{"compound": "Mg₄SiGe", "space_group": "R3̄m", "method": "PBEsol", "cell parameter a [angstrom]": 4.486, "length of lattice vector c [angstrom]": 21.95, "ρ_calc [g/cm^3]": 2.578, "average nearest-neighbor distance [angstrom]": 2.741, "closest atom–atom distance [angstrom]": 2.737}
{"compound": "VCrO₂Br₂", "system": "2D sheet", "method": "PBE", "cell parameter a [angstrom]": 3.370, "cell length b [angstrom]": 3.836, "average nearest-neighbor distance [angstrom]": 2.153, "z_max − z_min of the atomic positions [angstrom]": 5.430, "average nearest-neighbor distance around V (CN = 4) [angstrom]": 2.036, "average nearest-neighbor distance around Cr (CN = 4) [angstrom]": 2.036}
{"compound": "AuAgTe4", "space_group": "P2/c", "system": "Mn substituting for Ag, 1 in 4", "method": "PBEsol", "cell parameter a [angstrom]": 8.842, "cell length b [angstrom]": 4.139, "length of lattice vector c [angstrom]": 10.21, "average of the 6 shortest interatomic distances from the doping site [angstrom]": 2.643, "relative change in volume per atom [%]": -5.573}
{"compound": "galena (lead sulfide)", "method": "r2SCAN", "cell parameter a [angstrom]": 5.974, "ρ_calc [g/cm^3]": 7.455, "average nearest-neighbor distance [angstrom]": 2.987, "average nearest-neighbor distance around S (CN = 6) [angstrom]": 2.987, "expt.": "a = 5.97 Å (rock salt, 298 K), density = 7.5 g/cm³ (cubic)"}
{"compound": "BiBa3N", "space_group": "P63/mmc", "method": "PBEsol", "cell parameter a [angstrom]": 7.584, "length of lattice vector c [angstrom]": 6.660, "expt.": "a = 7.611, c = 6.679 Å (2H, BaNiO3 type)"}
{"compound": "CdZn₃O₄", "space_group": "P3m1", "system": "Ga-for-Zn substitution (site 2 of 3), site fraction 1/12", "method": "PBEsol", "cell parameter a [angstrom]": 3.286, "length of lattice vector c [angstrom]": 10.96, "average of the 4 shortest interatomic distances from the doping site [angstrom]": 1.895, "relative change in volume per atom [%]": 0.413}
{"compound": "C15 ZrV₂", "system": "Sc-for-Zr substitution, site fraction 1/8", "method": "r2SCAN", "cell parameter a [angstrom]": 7.363, "average of the 16 shortest interatomic distances from the doping site [angstrom]": 3.161, "relative change in volume per atom [%]": 1.107}
{"compound": "2H-SnS2", "space_group": "P-3m1", "method": "r²SCAN+D3(BJ)", "cell parameter a [angstrom]": 3.659, "length of lattice vector c [angstrom]": 5.955, "ρ_calc [g/cm^3]": 4.397, "average nearest-neighbor distance [angstrom]": 2.569, "average nearest-neighbor distance around Sn (CN = 6) [angstrom]": 2.569, "expt.": "a = 3.648, c = 5.899 Å (hexagonal), density = 4.5 g/cm³ (hexagonal)"}
{"compound": "Lu₂IrAgBi₂", "space_group": "R3m", "system": "Co-for-Ir substitution, site fraction 1/4", "method": "PBE", "cell parameter a [angstrom]": 4.736, "length of lattice vector c [angstrom]": 23.16, "average of the 8 shortest interatomic distances from the doping site [angstrom]": 2.800, "relative change in volume per atom [%]": -1.326}
{"compound": "CoCu₃Al₂", "space_group": "R3̄m", "method": "PBEsol", "cell parameter a [angstrom]": 3.856, "length of lattice vector c [angstrom]": 19.99, "ρ_calc [g/cm^3]": 5.875, "average nearest-neighbor distance [angstrom]": 2.356, "closest atom–atom distance [angstrom]": 2.316}
{"compound": "Li₂AgP", "space_group": "P6₃/mmc", "method": "PBEsol", "cell parameter a [angstrom]": 4.279, "length of lattice vector c [angstrom]": 7.615, "ρ_calc [g/cm^3]": 4.200, "average nearest-neighbor distance [angstrom]": 2.495, "closest atom–atom distance [angstrom]": 2.471}
{"compound": "Sn₂S₃Se", "space_group": "P3m1", "system": "I-for-S substitution (site 3 of 3), site fraction 1/12", "method": "PBE+D3(BJ)", "cell parameter a [angstrom]": 3.740, "length of lattice vector c [angstrom]": 12.09, "average of the 3 shortest interatomic distances from the doping site [angstrom]": 3.025, "relative change in volume per atom [%]": 4.934}
{"compound": "Cr₂O₃ (chromia)", "space_group": "R3̄c", "system": "P-for-O substitution, site fraction 1/24", "method": "PBEsol", "cell parameter a [angstrom]": 4.890, "length of lattice vector c [angstrom]": 13.85, "average of the 4 shortest interatomic distances from the doping site [angstrom]": 2.170, "relative change in volume per atom [%]": 2.497}
{"compound": "VOBr (vanadium(III) oxybromide)", "space_group": "Pmmn", "method": "PBE+D3(BJ)", "cell parameter a [angstrom]": 3.410, "cell length b [angstrom]": 3.763, "length of lattice vector c [angstrom]": 8.277, "ρ_calc [g/cm^3]": 4.591, "average nearest-neighbor distance [angstrom]": 2.132, "mean spacing of neighbouring layers [angstrom]": 8.277, "expt.": "a = 3.38, b = 3.775, c = 8.425 Å (diffraction, on the paper's own axes), density = 4.53 g/cm³ (X-ray density)"}
{"compound": "Ta₂TiC₃", "space_group": "Immm", "method": "PBE", "cell parameter a [angstrom]": 3.136, "cell length b [angstrom]": 4.437, "length of lattice vector c [angstrom]": 9.407, "ρ_calc [g/cm^3]": 11.31, "average nearest-neighbor distance [angstrom]": 2.205, "closest atom–atom distance [angstrom]": 2.202}
{"compound": "CaZn₂As₂", "space_group": "P3̄m1", "method": "PBE", "cell parameter a [angstrom]": 4.193, "length of lattice vector c [angstrom]": 7.035, "ρ_calc [g/cm^3]": 4.972, "average nearest-neighbor distance [angstrom]": 2.640, "closest atom–atom distance [angstrom]": 2.544, "expt.": "a = 4.162, c = 7.01 Å (diffraction), density = 5.06 g/cm³ (CaAl2Si2 type, X-ray density, X-ray diffraction)"}
{"compound": "Sc₂CaSnO₆", "space_group": "R3", "system": "Zn-for-Sc substitution (site 1 of 2), site fraction 1/8", "method": "PBE", "cell parameter a [angstrom]": 5.492, "length of lattice vector c [angstrom]": 14.67, "average of the 6 shortest interatomic distances from the doping site [angstrom]": 2.166, "relative change in volume per atom [%]": -0.360}
{"compound": "alpha-LiH₂N", "system": "C-for-N substitution, 12.5% C doping", "method": "PBEsol", "cell parameter a [angstrom]": 4.940, "length of lattice vector c [angstrom]": 10.31, "average of the 2 shortest interatomic distances from the doping site [angstrom]": 1.122, "relative change in volume per atom [%]": 2.126}
{"compound": "L-antimony(III) oxyfluoride", "space_group": "Pnma", "method": "PBE+D3(BJ)", "cell parameter a [angstrom]": 8.725, "cell length b [angstrom]": 4.121, "length of lattice vector c [angstrom]": 5.485, "expt.": "a = 8.873, b = 4.099, c = 5.483 Å (diffraction, on the paper's own axes)"}
{"compound": "CdZnSn2O6", "space_group": "R3", "system": "Cr substituting for Sn (site 1 of 2), 1 in 8", "method": "PBEsol", "cell parameter a [angstrom]": 5.377, "length of lattice vector c [angstrom]": 14.38, "average of the 6 shortest interatomic distances from the doping site [angstrom]": 1.940, "relative change in volume per atom [%]": -1.622}
{"compound": "MnHgSeTe", "space_group": "P3m1", "method": "PBEsol", "remark": "not the ground state", "cell parameter a [angstrom]": 4.382, "length of lattice vector c [angstrom]": 7.102, "ρ_calc [g/cm^3]": 6.496, "average nearest-neighbor distance [angstrom]": 2.578, "closest atom–atom distance [angstrom]": 2.466}
{"compound": "θ-tantalum nitride", "system": "O-for-N substitution, 12.5% O doping", "method": "PBEsol", "cell parameter a [angstrom]": 2.926, "length of lattice vector c [angstrom]": 2.883, "average of the 6 shortest interatomic distances from the doping site [angstrom]": 2.241, "relative change in volume per atom [%]": 0.299}
{"compound": "MgHgSe2", "space_group": "Cm", "system": "under +2% of biaxial strain in the (10-10) plane ({211} on the underlying cubic axes)", "method": "LDA", "cell parameter a [angstrom]": 7.205, "cell length b [angstrom]": 4.339, "length of lattice vector c [angstrom]": 7.317}
{"compound": "Sr₂CuAsO₆", "space_group": "Fm3̄m", "system": "In-for-As substitution, site fraction 1/4", "method": "PBEsol", "cell parameter a [angstrom]": 7.753, "average of the 6 shortest interatomic distances from the doping site [angstrom]": 2.062, "relative change in volume per atom [%]": 3.133}